1. orthorhombic TcSiO₄ [Cmmm]: r2SCAN G 149 GPa, Young's modulus of elasticity 379 GPa
2. monoclinic CaZnHf₂N₄ [Pm]: r2SCAN net magnetic moment μ 0.0 μB/atom
3. triclinic CaBi(PO₄)Cl₂ [P1̄]: r2SCAN+rVV10 (remark: the crystal is unstable) reaction energy for O₂ evolution 3.81 eV per molecule
4. H2Si2CO3 [R3m]: r2SCAN+rVV10 G 24 GPa, Young's modulus of elasticity 55 GPa
5. orthorhombic SrTaCu₂As₃ [Pnma]: r2SCAN+rVV10 mass density 7.76 g/cm^3, decomposition energy (negative if stable) 43 meV/atom, atomization energy per atom 4.57 eV atom⁻¹, total density of states (TDOS) at EF 0.16 per eV per atom
6. monoclinic HfO₂ [P2₁/m]: r2SCAN+rVV10 volume 11 A^3/atom; vs experiment: HfO2 (P21/c): volume 11.53 Å³/atom (diffraction)
7. monoclinic Ti₃CrCo₄Si₄ [Pm]: PBEsol maximum atomic magnetic moment μ_max 1.41 μ_B, spontaneous magnetization 0.09 T, absolute value of the spin polarization at EF 28 %, ferromagnetic stabilization energy relative to the lowest competing magnetic order 6 meV per magnetic atom
8. trigonal ZrW [P321]: r2SCAN ΔEf -0.1 eV atom⁻¹
9. Zn2Ga2Al2As4SeS [P3m1], (11-21) surface: r2SCAN specific surface energy 0.8 J m-2
10. Be3Te8SeO16F12 [P1]: G0W0 from r2SCAN (with r2SCAN's spin-orbit coupling added) smallest direct bandgap in single-shot GW (G₀W₀) with spin–orbit effects 5.34 eV, calculated direct QP gap minus fundamental QP gap (G_0W_0, SOC included) 0.02 eV
11. triclinic YCo₃Ti₂N₄ [P1]: r2SCAN (remark: the magnetic order is undecided) maximum atomic magnetic moment μ_max 2.13 μ_B, spontaneous magnetization 0.60 T, absolute value of the spin polarization at EF 49 %, ferromagnetic stabilization energy relative to the lowest competing magnetic order 0.0 meV per magnetic atom
12. orthorhombic Cs₂ZnSn [Cmcm]: DD-r2SCANH with spin-orbit coupling excess of the smallest direct bandgap over the fundamental bandgap at the DD-r2SCANH level 0.00 eV
13. rhombohedral Ti₈MnB₁₈ [R3̄m]: r2SCAN mass density 4.58 g/cm^3, decomposition energy (negative if stable) 20 meV/atom, atomization energy per atom 6.64 eV atom⁻¹, total density of states (TDOS) at EF 0.14 per eV per atom
14. Hf5Ti2B2 [Pmmn]: r2SCAN volume 17 A^3/atom
15. orthorhombic CuFeO₂ [Pca2₁]: r2SCAN+U B0 61 GPa; vs experiment: CuFeO2 (R-3m): bulk modulus 148 GPa (powder, high-pressure X-ray diffraction)
16. triclinic MgNpTiO₆ [P1̄]: r2SCAN mass density 6.39 g/cm^3, atomization energy per atom 6.21 eV atom⁻¹